Simulation summary

orthorhombic BeSiN2 (Pna21) by MACE-MPA-0 (machine-learned potential) -> V/N 9 Å^3/atom; vs measured: volume 8.36 Å³/atom (diffraction)
magnesium silicon nitride (R3m, no. 160), (0001) in-plane biaxial strain of +3%, no out-of-plane cell relaxation by DFT (PBE) -> lowest optical-branch frequency at the BZ center (negative for an imaginary mode) 212.3 cm⁻¹
MgAg4Sn (F-43m, no. 216) by DFT (PBEsol) (remark: doubtful) -> electronic density of states near the Fermi level (within about 0.2 eV) 0.181 states/eV per atom
NiPd (P4/mmm), P4/mmm order with 22% unlike pairs by SCAN -> calculated bandgap 0.0 eV
magnesium plumbide (Fm-3m, no. 225) by SCAN -> electronic density of states near the Fermi level (within about 0.2 eV) 0.066 states/eV per atom
Hg5S3Se2 (R3m, no. 160) by Stillinger-Weber (force field) -> V/N 26 Å^3/atom
Ag3Sn4 (Amm2), on the lattice of Ag3In4 by MS2 -> electronic density of states near the Fermi level (within about 0.2 eV) 0.427 states/eV per atom
Sn2Si4CGe5 (Cm) by r2SCAN meta-GGA -> V/N 21 Å^3/atom
Sr2PbTiO6 (P4mm, no. 99) by DFT (PBE) (remark: doubtful: it includes the strain energy of another functional's geometry) -> relative energy E_rel (reference: P4/mmm structure) -41.55 meV/atom
In5SbSe9, sheet by DFT (PBEsol) (remark: doubtful) -> CBM effective mass 0.27 mₑ
Os4GeSi3 (R3, no. 146), biaxially strained by -3% in the (11-20) plane by DFT (PBEsol) -> calculated smallest valence-to-conduction band gap at the same k-point 0.341 eV
ZrHf3Si8 (Amm2, no. 38) by DFT (PBE) -> electronic density of states near the Fermi level (within about 0.4 eV) 0.250 states/eV per atom
Hf3Zr2S5Te5 (P3m1, no. 156) by r2SCAN meta-GGA -> calculated bandgap 0.0 eV
Cs2Ca2Cl5Br (Cmmm, no. 65) by PET-MAD-S 1.6+D3(BJ) (machine-learned potential) -> lowest optical-branch frequency at the BZ center (negative for an imaginary mode) -51.84 cm⁻¹
Sc5InN6 (P2/m, no. 10), biaxially strained by +0.8% in the (001) plane by WC -> directionally averaged hole effective mass (harmonic mean) 0.420 mₑ
HfTi3O8 (P2/m, no. 10) by DFT (PBEsol) -> smallest first-neighbour distance of hafnium 2.037 angstrom, d_max from Hf to its first coordination shell 2.084 angstrom